Calculated properties

KSrCO3F [P-6m2], +4.5% uniaxial strain along [0001] by GGA-PBEsol => mean atomic volume 16.5 Å^3/atom [experimental value: unstrained KSrCO3F (P-6m2): volume 16.07 Å³/atom (293 K, diffraction)]
GeSb2SnTe5 [R3m], ε_biax = -1.2% in the (0001) plane by r2SCAN+rVV10 => total energy per atom referenced to zero strain 2.329 meV/atom, mean in-plane normal stress in the tension-positive convention -0.962 GPa
PdPtSi [P-62m] by r²SCAN => mean atomic volume 14.4 Å^3/atom
Ag2Si2Sr [I4/mmm], ε_biax = +3% in the (001) plane by r²SCAN (remark: doubtful) => total energy per atom referenced to zero strain 12.52 meV/atom